Computed values

Ir3Te2 (space group R32)
functional: PBEsol
density of states within about 0.2 eV of the Fermi level: 0.761 states/eV per atom

TaSn intermetallic (space group F-43m, #216)
functional: r2SCAN
density of states within about 0.2 eV of the Fermi level: 0.953 states/eV per atom
mean Fermi velocity: 3.263 10⁵ m/s

BaPdGa6 (space group P4/mmm), +2% biaxial strain in the (001) plane
functional: optB88-vdW
density of states within about 0.2 eV of the Fermi level: 0.384 states/eV per atom

HfTiMo2N2 (hafnium titanium molybdenum nitride) (space group Pm, #6)
functional: PBEsol
density of states within about 0.2 eV of the Fermi level: 0.445 states/eV per atom

Sc5Ag4Zn intermetallic (space group P4/mmm, #123)
functional: LDA
density of states within about 0.2 eV of the Fermi level: 0.923 states/eV per atom

RhBi2 intermetallic (space group C2/m, #12)
functional: HSE06
density of states within about 0.2 eV of the Fermi level: 0.426 states/eV per atom

Ru7Co intermetallic (space group Fm-3m, #225), +1.6% biaxial strain in the (001) plane, other dimensions held
functional: LDA
density of states within about 0.2 eV of the Fermi level: 1.081 states/eV per atom
energy relative to the unstrained cell: 15.30 meV/atom
mean in-plane stress, positive in tension: 11.83 GPa

TaNbCo2Si4 (tantalum niobium cobalt silicide) (space group P-4m2, #115), on the lattice of TaNbCo2Al4
functional: HSE06
density of states within about 0.2 eV of the Fermi level: 0.509 states/eV per atom

rhodium monoarsenide (space group P6_3/mmc, #194)
functional: LDA
density of states within about 0.2 eV of the Fermi level: 0.573 states/eV per atom
mean Fermi velocity: 5.988 10⁵ m/s

PdCo2Pt5Ni2 (space group P2/m)
functional: LDA (VWN)
density of states within about 0.2 eV of the Fermi level: 1.259 states/eV per atom
spin polarisation near the Fermi level: -40.60 %
largest spin moment on one atom: 1.857 μB

HfTiW2Si4 (hafnium titanium tungsten silicide) (space group Pmmm, #47)
functional: OFR2
density of states within about 0.2 eV of the Fermi level: 0.532 states/eV per atom

RhAgF6 (space group R-3)
functional: PBEsol
density of states within about 0.2 eV of the Fermi level: 0.681 states/eV per atom
spin polarisation near the Fermi level: -72.79 %
largest spin moment on one atom: 0.898 μB

Mo3Rh4Co (space group Cmm2)
functional: WC
density of states within about 0.2 eV of the Fermi level: 1.098 states/eV per atom

Y4FeRuCo2 intermetallic (space group Pm, #6), -0.75% biaxial strain in the (010) plane
functional: r2SCAN
density of states within about 0.2 eV of the Fermi level: 0.777 states/eV per atom
spin polarisation near the Fermi level: -37.50 %
largest spin moment on one atom: 2.181 μB

Sc5OsPd4 intermetallic (space group P4/mmm, #123)
functional: PBEsol
density of states within about 0.2 eV of the Fermi level: 0.520 states/eV per atom
shear modulus (Hill average): 52.71 GPa
Young's modulus (Hill average): 139.8 GPa
elastic constant C11: 206.2 GPa
elastic constant C12: 96.93 GPa
elastic constant C13: 101.9 GPa

Cs2CuTe2 (cesium copper telluride) (space group C2/m, #12)
functional: PBEsol
density of states within about 0.2 eV of the Fermi level: 0.408 states/eV per atom

Li6Cu2In (space group Immm), on the lattice of Cu2Au6In
functional: r²SCAN+rVV10
density of states within about 0.2 eV of the Fermi level: 0.328 states/eV per atom

Ca5In4Al (space group P4/mmm), on the lattice of Ca5Mg4Al
functional: M06-SX
density of states within about 0.2 eV of the Fermi level: 0.337 states/eV per atom

Hf2Ta3As4 (hafnium tantalum arsenide) (space group Cm, #8)
functional: PBEsol
density of states within about 0.2 eV of the Fermi level: 0.542 states/eV per atom

VMo2Se2Te4 (space group P3m1, #156), on the lattice of HfMo2Se2Te4
functional: SCAN+rVV10
density of states within about 0.2 eV of the Fermi level: 0.283 states/eV per atom
spin polarisation near the Fermi level: 32.73 %
largest spin moment on one atom: 1.539 μB

Zr2Ir2GaAl (space group P-6m2)
functional: rMGGAC
density of states within about 0.2 eV of the Fermi level: 0.602 states/eV per atom

Sc2Ti2MoAl3 intermetallic (space group I-4m2, #119)
functional: r2SCAN
density of states within about 0.2 eV of the Fermi level: 0.572 states/eV per atom

Ti3Cu4 (space group I4/mmm), -0.8% uniaxial strain along [001]
functional: r2SCAN
density of states within about 0.2 eV of the Fermi level: 0.393 states/eV per atom
spin polarisation near the Fermi level: -7.60 %
largest spin moment on one atom: 0.393 μB
energy relative to the unstrained cell: 0.565 meV/atom
uniaxial stress, positive in tension: -1.228 GPa
measured: unstrained Ti3Cu4 (I4/mmm): ordered moment 0.17 μB (single crystal, for Ti, 5 K, single-crystal neutron diffraction)

bismuth oxytelluride (space group I4/mmm, #139), -0.5% uniaxial strain along [110]
functional: PBEsol
density of states within about 0.2 eV of the Fermi level: 0.059 states/eV per atom
energy relative to the unstrained cell: 0.252 meV/atom
uniaxial stress, positive in tension: -0.699 GPa

CdSnO2 (cadmium tin oxide) (space group I-42d, #122), on the lattice of CdZnO2
functional: r2SCAN
density of states within about 0.2 eV of the Fermi level: 0.240 states/eV per atom

Pt2SeO (space group P4/mmm)
functional: r2SCAN
density of states within about 0.2 eV of the Fermi level: 0.574 states/eV per atom
mean Fermi velocity: 7.517 10⁵ m/s

TiAl2 intermetallic (space group Pmmn, #59)
functional: PBEsol
density of states within about 0.2 eV of the Fermi level: 0.718 states/eV per atom

Bi4P3Se (space group Pm, #6)
functional: r2SCAN
density of states within about 0.2 eV of the Fermi level: 0.346 states/eV per atom

RePd6Au2 (space group C2/m), +1% biaxial strain in the (010) plane
functional: AM05
density of states within about 0.2 eV of the Fermi level: 1.150 states/eV per atom

hexagonal tantalum diboride, +2.4% uniaxial strain along [11-20]
functional: r2SCAN
density of states within about 0.2 eV of the Fermi level: 0.322 states/eV per atom
mean Fermi velocity: 8.935 10⁵ m/s
energy relative to the unstrained cell: 7.895 meV/atom
uniaxial stress, positive in tension: 11.19 GPa

Pb3HgTe4 (lead mercury telluride) (space group P4/mmm, #123), at 8 GPa
functional: PBEsol
remark: doubtful: the average over energy may be far from the value at the Fermi level itself, and can even change the other way
density of states within about 0.2 eV of the Fermi level: 0.276 states/eV per atom

Mo3Pt5 intermetallic (space group Pmm2, #25), +3.6% uniaxial strain along [100], other dimensions held
functional: r2SCAN
density of states within about 0.2 eV of the Fermi level: 0.788 states/eV per atom
uniaxial stress, positive in tension: 12.16 GPa